With PBE, we obtain for Mg2GaAl3O8 in C2/m (-2.4% biaxial strain in the (100) plane) a calculated bandgap energy of 3.97 eV.

With PBE, we obtain for ordered Mg0.5Zn0.5O in P4/mmm, #123 ((001) biaxial strain, ε = +3%) a calculated bandgap energy of 1.15 eV. Experiment gives Mg0.5Zn0.5O (alloy, P63mc) a band gap of 4.5 eV (film).

Calculations on Pt3Ti3GeSi2 in P-6, #174 with LAK yield a calculated bandgap energy of 0.00 eV.

Calculations on Ba2TiSnO6 in Fm-3m (+1.6% biaxial strain in the (001) plane, other dimensions held) with PBE0 yield a calculated bandgap energy of 5.02 eV.

Calculations on TiSiC2 in P6_3mc, #186 with r2SCAN yield a calculated bandgap energy of 1.46 eV.

Calculations on ZrSiO4 in Fmmm, #69 with PBEsol yield a calculated bandgap energy of 4.15 eV. As measured, ZrSiO4 (I41/amd) has a band gap of 7.1 eV (estimate from synchrotron-excited luminescence spectra).

With LDA, we obtain for PtSSe in P-6m2, #187 (at the lattice parameters of MoSSe) a calculated bandgap energy of 0.00 eV.

With r2SCAN, we obtain for a two-dimensional (2D) nanosheet of ReMoS4 (under an in-plane biaxial strain of +3%) a calculated bandgap energy of 0.00 eV.

With PBEsol, we obtain for TiZrGeSi3 in C222 a calculated bandgap energy of 0.00 eV.

With HSE06@PBE, we obtain for ordered MoSe0.5Te1.5 in P3m1, #156 (-1% strain applied along the [11-20] axis) a calculated bandgap energy of 0.86 eV.

Calculations on In4AlP5 in I-4 with HSE06 yield a calculated bandgap energy of 1.72 eV. When Al0.2In0.8P (P63mc) is measured, the band gap is 1.8 eV (nanostructure, 300 K, broad cathodoluminescence peak assigned to the shell).

With PBE, we obtain for YNaF4 in R-3m, #166 (at p = 2.5 GPa) a calculated bandgap energy of 6.88 eV.